Computed values

compound	symmetry	system	theory	remark	result	experimental value
Ni2PbO3	No. 65	external pressure of 6 GPa	WC	-	net magnetization 0.11 μB/atom	-
AgNaTe	No. 129	-	PET-OMAD-S (machine-learned potential)	without LO-TO splitting	highest optical phonon frequency at Γ 145 1/cm	-
TiSn3S4Te4	C2/m	-	MACE-MPA-0 (machine-learned potential)	without LO-TO splitting	highest optical phonon frequency at Γ 277 1/cm	-
NiIrGe2	No. 31	+2% biaxial strain parallel to (001)	PET-OMAD-S (machine-learned potential)	-	volume 14.6 Å³ per atom	-
NiZrO3	R3c	-	DFT (r2SCAN)	doubtful	orientationally averaged effective hole mass (harmonic average) 6.117 m0	-
MnP-type chromium monophosphide	-	-	DFT (PBE)	-	largest Cr–ligand distance in the first coordination shell 2.413 Å	-
rock salt titanium monocarbide	No. 225	external pressure of 3 GPa	PET-OMat-S (machine-learned potential)	-	volume 10.1 Å³ per atom	TiC (Fm-3m) at ambient pressure: volume = 10.13 Å³/atom (diffraction)
NaLiLa2Ti4O12	P1	-	WC	-	computed minimum direct band gap 2.305 eV	-
SiGe	No. 156	-	PET-MAD-S 1.6 (machine-learned potential)	-	volume 21.4 Å³ per atom	-
MgCdS2	P3m1	+0.5% uniaxial strain along [1-100]	DFT (PBE)	-	average transverse strain -0.172 %	-
Ag7InO4	No. 12	-	MACE-MPA-0 (machine-learned potential)	-	E_f -0.23 eV per atom	-
AuNaC2N2	No. 148	-	WC	-	computed minimum direct band gap 1.402 eV	-
Nb3TaN4	No. 6	+1% axial strain along [010] at fixed cross-section	DFT (PBE)	-	mean nearest-neighbour (NN) spacing 2.056 Å; d_min(Ta–first shell) 2.103 Å; largest Ta–ligand distance in the first coordination shell 2.131 Å	-
B2 ruthenium aluminide	No. 221	-3% biaxial strain parallel to (001)	CHGNet 0.3.0 (machine-learned potential)	without LO-TO splitting	highest optical phonon frequency at Γ 179 1/cm	-
Sn2Ag5Pd	No. 25	-	rSCAN	doubtful: it includes the strain energy of another functional's geometry	E_f -0.07 eV per atom	-
CuBa2O2Cl	No. 166	-2% biaxial strain parallel to (0001)	PET-OMat-S (machine-learned potential)	-	volume 25.4 Å³ per atom	unstrained CuBa2O2Cl (R-3m): volume = 24.99 Å³/atom (diffraction)